First-principles data

crystal	space group	system	theory	remark	result	observed
CoNiGe2	Pmn21	+2% biaxial strain in the (001) plane	PET-OMAD-S (machine-learned potential)	-	elastic strain energy 5.960 meV/atom; avg. in-plane stress (+ = tension) 3.633 GPa	-
Au3RbBrICl2	No. 123	-	PET-OMat-S (machine-learned potential)	doubtful: it relaxed to a cell whose proportions differ from the given one's by over 8%	min. optical phonon freq. at Γ (imag. as negative) -90.98 1/cm	-
barium chromium tantalum oxide (Ba3CrTaO7)	No. 107	-	r2SCAN	-	calculated band gap on the k-point mesh, which may exceed the true gap (0 if below 0.1 eV) 0.25 eV	-
tin oxide (SnO2)	No. 186	+3% biaxial strain in the (0001) plane	PBE0@PBE	-	calculated VBM–CBM gap 3.04 eV	unstrained SnO2 (rutile, P42/mnm): band gap = 3.8 eV (powder, UV-vis-NIR diffuse reflectance)
Mg2CrNO6	Cmcm	-	PBE+U	-	formation energy from the elements -1.72 eV atom⁻¹	-
cobalt nickel silicide (CoNi3Si8)	No. 221	-	PW91	doubtful	DOS within ~0.4 eV of EF 0.185 states/eV per atom	-
barium zirconium lead oxide (Ba2ZrPbO6)	No. 123	+3% uniaxial strain along [001]	LDA (VWN)	doubtful: the gap is so narrow that the bands may be inverted	electron band mass 0.18 mₑ	-
zirconium tungsten carbide (ZrWC)	No. 6	-	PBEsol	-	formation energy from the elements 0.00 eV atom⁻¹	-
copper indium aluminum oxide (Cu2InAlO4)	No. 187	-1% uniaxial strain along [0001]	BLYP+D3(BJ)	-	calculated minimum direct energy gap 1.197 eV	-
hafnium titanium oxide (Hf2TiO6)	No. 139	-	PBEsol	-	atomic volume 10.2 Å3/atom	-
B2 GdMg	Pm-3m	-	PBEsol	-	atomic volume 27.0 Å3/atom	volume = 27.96 Å³/atom (diffraction)
intermetallic TiTaWCo9	No. 156	-2.4% uniaxial strain along [0001]	r2SCAN	-	DOS within ~0.4 eV of EF 0.821 states/eV per atom; elastic strain energy 10.33 meV/atom; axial stress under uniaxial loading (tensile positive) -11.97 GPa	-
SiO2	No. 92	at 4 GPa	rigid-ion Morse (force field)	-	atomic volume 11.7 Å3/atom	SiO2 (P41212) at ambient pressure: volume = 14.11 Å³/atom (10 K, diffraction)
InNb2C MAX phase	No. 194	-0.75% biaxial strain in the (11-20) plane	r2SCAN	-	DOS within ~0.2 eV of EF 0.431 states/eV per atom; elastic strain energy 2.144 meV/atom; avg. in-plane stress (+ = tension) -2.692 GPa	-
Sr2ScNbO6	P4/mmm	-	MACE-MPA-0 (machine-learned potential)	-	formation energy from the elements -3.19 eV atom⁻¹	-
RbSnBr3	Pm-3m	-0.5% biaxial strain in the (111) plane	PBE	-	unit cell dimension a 5.873 Å; crystallographic density Dx 3.639 g cm⁻³; nearest-neighbor distance averaged over all atoms 3.177 Å; minimum first-shell coordination distance d_min of Rb 4.136 Å; maximum distance from Rb to its first-shell neighbors 4.169 Å; lattice strain Δd/d0 of the (111) planes 0.681 %	-